Calculated properties

## tetragonal TlInTe2 in I4/mcm
r²SCAN results
unit-cell parameter a: 8.658 Å
lattice parameter c: 7.281 Å
crystallographic density Dx: 6.990 g/cm3
avg. NN distance rNN: 3.035 Å
expt.: a = 8.494 Å

## Sr2PbTi3O9 in P4/mmm, at 16 GPa
r²SCAN results
unit-cell parameter a: 3.828 Å
lattice parameter c: 11.49 Å
crystallographic density Dx: 6.606 g/cm3
avg. NN distance rNN: 2.069 Å
minimum first-shell distance around Ti: 1.907 Å
longest Ti–neighbour distance in the first coordination sphere: 1.931 Å

## Ga2Al2SbAs3 in R3m
PBEsol results
unit-cell parameter a: 8.191 Å
lattice parameter c: 20.06 Å
crystallographic density Dx: 4.615 g/cm3
avg. NN distance rNN: 2.492 Å
minimum first-shell distance around Ga: 2.480 Å
longest Ga–neighbour distance in the first coordination sphere: 2.590 Å

## ScAlO3 in R32
PBEsol results
unit-cell parameter a: 5.064 Å
lattice parameter c: 13.57 Å
crystallographic density Dx: 3.966 g/cm3
avg. NN distance rNN: 1.956 Å
minimum first-shell distance around Sc: 2.009 Å
longest Sc–neighbour distance in the first coordination sphere: 2.195 Å
expt.: ScAlO3 (perovskite, Pnma): density = 4.28 g/cm³

## Ca2In3As3 in P4mm
PBEsol results
unit-cell parameter a: 4.424 Å
lattice parameter c: 9.466 Å
crystallographic density Dx: 5.820 g/cm3
avg. NN distance rNN: 2.968 Å

## WRuIr2O8 in Cmmm
PBE results
unit-cell parameter a: 6.504 Å
lattice constant b: 6.642 Å
lattice parameter c: 6.188 Å
crystallographic density Dx: 9.907 g/cm3
avg. NN distance rNN: 1.964 Å
minimum first-shell distance around Ir: 2.007 Å

## In2GaAl3P6 in P-4m2
PBEsol results
unit-cell parameter a: 3.956 Å
lattice parameter c: 16.80 Å
crystallographic density Dx: 3.575 g/cm3
avg. NN distance rNN: 2.400 Å
minimum first-shell distance around Ga: 2.385 Å
longest Ga–neighbour distance in the first coordination sphere: 2.385 Å

## ordered Cd0.2Hg0.8S in I-4m2
PBE results
unit-cell parameter a: 4.239 Å
lattice parameter c: 29.87 Å
crystallographic density Dx: 6.651 g/cm3
avg. NN distance rNN: 2.590 Å
minimum first-shell distance around S: 2.574 Å
longest S–neighbour distance in the first coordination sphere: 2.599 Å